Crystal	Space group	Case	Theory	Remark	Result	observed
Co3Mn	P4/mmm	-	MACE-MPA-0 (machine-learned potential)	-	Hill shear modulus 47.08 GPa; isotropic Young's modulus in the Voigt–Reuss–Hill (VRH) scheme 128.3 GPa; c11 164.0 GPa; c12 160.6 GPa; c13 138.9 GPa; c33 199.4 GPa	-
Ba2SrMgS4	P2/m	-	HSE	-	lattice constant a 7.367 Å; b-axis length 4.269 Å; lattice constant c 7.397 Å; volumetric mass density 3.895 g/cc; mean nearest-neighbour distance 2.924 Å; lattice angle β of the conventional cell 109.4 deg	-
Ge2Y	P6/mmm	-	HSE12s	-	calculated VBM–CBM gap 0.00 eV	Ge2Y (phase not stated): band gap = 0 eV (a metal, no gap)
NbPd2	Immm	-	r²SCAN	-	enthalpy of formation -0.45 eV atom⁻¹	-
LiNaS4Ti2	P2_1/m	2 + 2 superlattice	mBEEF	-	near-Fermi-level density of states (DOS, window half-width ≈ 0.4 eV) 0.488 states/eV per atom	-
Ni2S3Se3Te	P31m	1 + 1 superlattice	HSE	-	calculated VBM–CBM gap 0.00 eV	-
In2SeSH2	P1	1 + 1 superlattice	HSE06+D3	-	hole effective mass (harmonic mean over directions) 2.687 m_0	-
CoPdMn2	R-3m	-	BEEF-vdW	-	enthalpy of formation 0.06 eV atom⁻¹	-
GaPt2V	P6_3/mmc	-	WC	doubtful: it includes the strain energy of another functional's geometry	enthalpy of formation -0.41 eV atom⁻¹	-
LuS8Ta2Y	P2/m	1 + 1 superlattice	r2SCAN+D3(BJ)	-	average electron effective mass 0.40 m_0	-
Al2CoFe2Ga2	Cmm2	2 + 2 superlattice	PET-OMat-S (machine-learned potential)	-	volume per atom 13.2 Å³ per atom	-
Co8IrRh	P2/m	1 + 1 superlattice	PET-OMat-S (machine-learned potential)	-	B0 164 GPa	-
S2SnZn	-	two-dimensional crystal	HSE06+BSE	-	binding energy Eb of the lowest-energy direct exciton 0.517 eV	-
IrNi4	I4/m	-	MS-B86bl	doubtful: it includes the strain energy of another functional's geometry	enthalpy of formation 0.02 eV atom⁻¹	-
NiO4Pt	P-3m1	1 + 1 superlattice	r2SCAN+rVV10	-	volume per atom 10.6 Å³ per atom	-
antiperovskite Sr3SnO	Pm-3m	-	PBEsol+D3	-	volume per atom 25.9 Å³ per atom	-
Mg4RhNiAuAg	R-3m	2 + 2 superlattice	PET-OMat-S (machine-learned potential)	-	B0 85 GPa	-
MoN2W	P-6m2	3 + 3 superlattice	r²SCAN	-	volume per atom 10.2 Å³ per atom	-
CuAl2-type AgIn2	-	-	r²SCAN	-	volume per atom 22.5 Å³ per atom	volume = 22.17 Å³/atom (diffraction)
AsMgPSi	P-4	2 + 2 superlattice	r²SCAN	-	volume per atom 22.0 Å³ per atom	-
LaRuIrAsSi	P4mm	1 + 1 superlattice	MACE-MPA-0 (machine-learned potential)	-	volume per atom 18.3 Å³ per atom	-
Mo3Si2V3	R-3	2 + 2 superlattice	HSE	-	near-Fermi-level density of states (DOS, window half-width ≈ 0.4 eV) 0.329 states/eV per atom	-
Ag2Bi2S3Se3Sr2	P-1	2 + 2 superlattice	r²SCAN	doubtful	hole effective mass (harmonic mean over directions) 1.309 m_0	-
MoNi4V	Pmmm	1 + 1 superlattice	mBEEF	-	enthalpy of formation -0.15 eV atom⁻¹	-